Task: estimate the DFT (PBEsol) result for tetragonal Co-Ni-Cu-Al compound Co2NiCu2Al5 [P4mm, No. 99].
Answer: lattice constant a 2.855 Å, lattice constant c 14.73 Å, density 6.067 g/cm³, mean distance to the nearest neighbour 2.475 Å, shortest distance from Cu to its first shell of neighbours 2.552 Å and longest distance from Cu to its first shell of neighbours 3.012 Å

Task: estimate the BLYP result for Ca2ZrTiO6 [I4/m] (remark: doubtful).
Answer: hole mass (harmonic mean over directions) 0.783 m_e

Q: What does DFT (PBEsol) give for tetragonal ordered InP0.5As0.5 [P-4m2, No. 115] (+1.5% [001] uniaxial strain) (remark: without LO-TO splitting)?
A: The highest zone-center phonon is 292 cm-1.

Q: What does HSE06@PBE give for a sheet of InS (+0.75% uniaxial strain in its plane, at right angles to a shortest lattice vector)?
A: The calculated smallest direct gap is 2.441 eV.

Task: estimate the PBE0@PBE result for hexagonal Na2Be2AsSb [P-6m2, No. 187].
Answer: calculated smallest direct gap 2.270 eV

Q: What does r2SCAN+rVV10 give for tetrataenite (NiFe)?
A: The density of states within about 0.2 eV of the Fermi level is 0.585 states/eV per atom, the mean Fermi velocity is 5.367 10⁵ m/s, the spin polarisation near the Fermi level is -56.00 % and the largest spin moment on one atom is 2.900 μB.
In the lab, NiFe (alloy, Fm-3m) shows an ordered moment of 2.6 μB (for Fe, neutron diffuse scattering).

Task: estimate the rev-vdW-DF2 result for ZrSi2-type HfSi2.
Answer: formation energy -0.57 eV/atom

Task: estimate the PET-OMAD-S (machine-learned potential) result for LaAl2N3 [P-3m1].
Answer: elastic constant C44 69.49 GPa